| Crystal | Space group | Case | Functional | Remark | Result | lab value |
|---|---|---|---|---|---|---|
| Sc2GaN3 | Pmmm | - | hybrid DFT (HSE06) | - | computed minimum direct band gap 1.679 eV | - |
| S | Cmme | - | DFT-LDA | doubtful: it relaxed to a cell whose proportions differ from the given one's by over 8% | computed minimum direct band gap 0.816 eV | - |
| GaInN₅Sc₃ | Imm2, #44 | - | hybrid DFT (HSE06) | - | computed minimum direct band gap 2.294 eV | - |
| CdSe₂Zn | P4̄m2, #115 | under biaxial strain of -2% in the (001) plane | hybrid DFT (HSE06) | - | computed minimum direct band gap 1.801 eV | unstrained CdSe2Zn (alloy, F-43m): band gap = 2.1 eV (experimental value quoted from Adachi's 2009 compilation) |
| AgCaO₄Sb | I4̄, #82 | - | DFT (r2SCAN) | - | computed minimum direct band gap 1.611 eV | - |
| AuKSe | Cmcm, #63 | - | GW (G0W0@PBE) | - | computed minimum direct band gap 3.231 eV | - |
| MgCd4Te5 | I-4m2 | -3% biaxial strain in the (001) plane | hybrid DFT (HSE06) | - | computed minimum direct band gap 1.779 eV; E_strained − E_unstrained 8.614 meV per atom; avg. in-plane stress (+ = tension) -1.344 GPa | - |
| HgTe₅Zn₄ | I4̄m2, #119 | external pressure of 8 GPa | hybrid DFT (HSE06) | - | computed minimum direct band gap 2.108 eV | - |